Crystal	Symmetry	System	experimental value	Method	Remark	Result
MgCdTi2O6	R3	+2.4% uniaxial strain along [1-100], other dimensions held	-	SevenNet-l3i5 (machine-learned potential)	-	E(ε) − E(0) 5.469 meV/atom; uniaxial stress (tension positive) 6.319 GPa
Mn9FeGa16	R3m	-	-	PBE	-	largest local spin magnetic moment μ_spin 2.580 Bohr magnetons
Fe2CoPt2Ir3	Pmm2	-	-	PET-OMat-S (machine-learned potential)	without LO-TO splitting	highest Γ-point phonon frequency 214 cm^-1
ordered Hf0.75Zr0.25N	Pm-3m	-	-	LAK	doubtful: it includes the strain energy of another functional's geometry	formation energy from the elements -1.80 eV atom⁻¹
Co3N4	Fd-3m	-	-	LDA	-	bulk modulus B 330 GPa
periclase (MgO)	-	-	formation enthalpy -601.6 kJ/mol	PBE	-	formation energy from the elements -2.73 eV atom⁻¹
Li2Pb5	P4/mbm	-	-	PET-OMAD-S (machine-learned potential)	-	stiffness matrix element C11 35.21 GPa; stiffness matrix element C12 53.60 GPa; stiffness matrix element C13 13.68 GPa; stiffness matrix element C33 71.73 GPa; stiffness matrix element C44 7.35 GPa
wurtzite InP	P63mc	shear strain of +6.75% between the [11-20] and [1-100] directions	InP (P63mc): band gap 1.42 eV (nanostructure, 300 K, photoluminescence)	PBE+D3(BJ)+SOC	-	theoretical E_g (direct) 0.292 eV
Sb2Se2Te	R3m	at the lattice parameters of Ga2Se2Te	-	rev-vdW-DF2	-	theoretical E_gap 0.00 eV
ordered Sn0.0625Ge0.0625Si0.875	P-42m	-	-	PET-MAD-S 1.6 (machine-learned potential)	-	bulk modulus B 82 GPa
Fe2CoPdNi4	C2/m	-	-	LAK	-	DOS within ~0.2 eV of E_F 0.394 states/eV per atom; degree of spin polarisation around E_F -35.49 %; largest local spin magnetic moment μ_spin 3.258 Bohr magnetons
SnSSe	P63mc	-	-	PBE+D3(BJ)	-	crystallographic density D_x 5.579 g/cc; mean NN distance 2.705 Å; a 3.712 Å; lattice parameter c 11.46 Å; mean distance between the tin site and the 6 closest atoms 2.719 Å
w-BN	-	+0.8% biaxial strain parallel to (10-10)	unstrained BN (hexagonal, AA' stacking, P63/mmc): highest zone-centre phonon 1366 cm⁻¹ (Raman spectroscopy)	r2SCAN+D3(BJ)-ATM	without LO-TO splitting	highest Γ-point phonon frequency 1138 cm^-1
Li2VSe2	P-4m2	-	-	PBEsol	-	a 4.161 Å; lattice parameter c 5.924 Å; crystallographic density D_x 3.606 g/cc; mean NN distance 2.525 Å; smallest first-neighbour distance of selenium 2.505 Å; distance from Se to its farthest first-shell neighbor 2.605 Å
ordered Hf0.5Ti0.5O2	Pmn21	uniaxially strained by -3% along [010]	-	PBEsol	doubtful	hole eff. mass (directional harmonic avg.) 3.485 mₑ
SnZnO2	P4mm	under an applied pressure of 1 GPa	-	LDA	-	DOS within ~0.4 eV of E_F 0.128 states/eV per atom
TaGe2	P6222	uniaxially strained by -1.5% along [0001]	-	PBEsol	doubtful	E(ε) − E(0) 4.776 meV/atom
LiLu4Mn3Sn4	Cm	-	-	PBE	-	formation energy from the elements -0.35 eV atom⁻¹
Y2Ti2O3S3	P-4m2	under an applied pressure of 2.5 GPa	-	PBEsol	-	a 3.647 Å; lattice parameter c 12.15 Å; crystallographic density D_x 4.293 g/cc; mean NN distance 2.193 Å; smallest first-neighbour distance of titanium 1.887 Å; distance from Ti to its farthest first-shell neighbor 2.334 Å
CdI2-type SnSe2	-	under an applied pressure of 6 GPa	-	PBE+D3(BJ)	-	lowest optical-branch frequency at the BZ center (negative for an imaginary mode) 152.1 cm^-1
defect chalcopyrite HgGa2Se4	-	+1% biaxial strain parallel to (001)	unstrained HgGa2Se4 (thiogallate, I-4): smallest direct gap 1.95 eV (300 K, optical)	r²SCAN	-	theoretical E_g (direct) 1.356 eV
cubic SrMoO3	Pm-3m	-	-	PBE	-	bulk modulus B 182 GPa
LiMg14FeO16	P4/mmm	-	-	SevenNet-l3i5 (machine-learned potential)	-	average volume per atom 9.6 Å^3/atom
VSnSe2S2	P3m1	-	-	rev-vdW-DF2	-	a 3.577 Å; lattice parameter c 11.80 Å; crystallographic density D_x 4.975 g/cc; mean NN distance 2.530 Å